CsTa14Si14N35 (P-6) | r²SCAN (remark: the magnetic order is undecided) | maximum on-site magnetic moment 0.08 μ_B | magnetic polarization J 0.05 T | absolute value of the spin polarization at EF 64 %
Ba3P6O6N8 (P-3) | r²SCAN+rVV10 | cell volume per atom 13 Å³ per atom; vs observed: volume 13.03 Å³/atom (297 K, diffraction)
La2Ce3N6 (C2/m) | r²SCAN | net magnetization 0.0 μB/atom
Ag16Cd7Mn2Sn7Te24S6I2 (Cm) | r²SCAN+rVV10 (remark: the magnetic order is undecided) | maximum on-site magnetic moment 4.35 μ_B | energy of the lowest non-ferromagnetic order relative to the ferromagnetic state -1 meV per magnetic atom
KScTe2 (R-3m) | HSE | calculated direct band gap 2.25 eV | calculated band gap with SOC 1.29 eV
WRu2Ir (Cmcm) | r²SCAN, from the Fermi surface | average unscreened plasma frequency 4.78 eV
NaTa2N3 (P6_3/mmc), (0001) slab | r²SCAN | surface energy per unit area 1.0 J m-2
TiSn3Ge4O12 (P-1) | r²SCAN | ρ_calc 4.84 g cm⁻³ | energy above the convex hull of competing phases 42 meV atom⁻¹ | E_coh 5.05 eV/atom
La5Si3O13 (P6_3/m), (0001) slab | r²SCAN | surface energy per unit area 0.8 J m-2
LiNiSb (F-43m) | HSEsol | cell volume per atom 16 Å³ per atom
rocksalt yttrium monosulfide (Fm-3m) | r²SCAN+rVV10 | net magnetization 0.0 μB/atom
Sc9ThN10 (P4/m) | r²SCAN | net magnetization 0.0 μB/atom
silver aluminum telluride (I-42d) | HSEsol | formation energy -0.5 eV/atom
Cs2SmYS4 (Pmma) | r²SCAN (remark: 4f moments left out) | net magnetization 0.0 μB/atom
orthorhombic PdSe2 (Pbca), start: HSE06 | G0W0@HSE06 | minimum direct G0W0 band gap (HSE06 starting point) 1.37 eV | G0W0 offset of the lowest direct gap above the band gap (HSE06 starting point) 0.64 eV
vysotskite (PdS) (P42/m), (352) surface | r²SCAN (remark: may be polar) | surface energy per unit area 1.0 J m-2
HfNi2Cu4Ga6 (Immm) | GGA-PBEsol | formation energy -0.3 eV/atom
Ac3TlO (Pm-3m) | r²SCAN+rVV10 | ρ_calc 10.17 g cm⁻³ | E_coh 4.72 eV/atom | total DOS at the Fermi energy 0.58 per eV per atom
Ag3InSb2S6 (R3), Pd-on-Ag substitution (PdAg) | r²SCAN+rVV10, against HSE06's band edges | defect donor level below the conduction band edge 1.78 eV | EA − EV 0.48 eV | depth ΔE of the deepest defect level from the closer of Ec and Ev 0.48 eV | acceptor-related emission peak energy 1.41 eV | classical carrier capture barrier ΔEb 3.08 eV
cadmium hydroxychloride (R-3m) | r²SCAN+rVV10 | net magnetization 0.0 μB/atom
MgCu4Sn-type NdMgNi4 | r²SCAN | cell volume per atom 14 Å³ per atom
CsTmZrSe4 (P-1), elements: metals | r²SCAN+rVV10 | formation energy of the most stable exchange antisite pair 0.09 eV
RbHf4Zr2N7 (R-3m) | r²SCAN | shear modulus μ 111 GPa | Young's modulus (Y) 280 GPa
Ba3PbO (Imma) | r²SCAN (remark: +0.06 eV and +0.08 eV on other faces) | E_ads(N) from r2SCAN 0.32 eV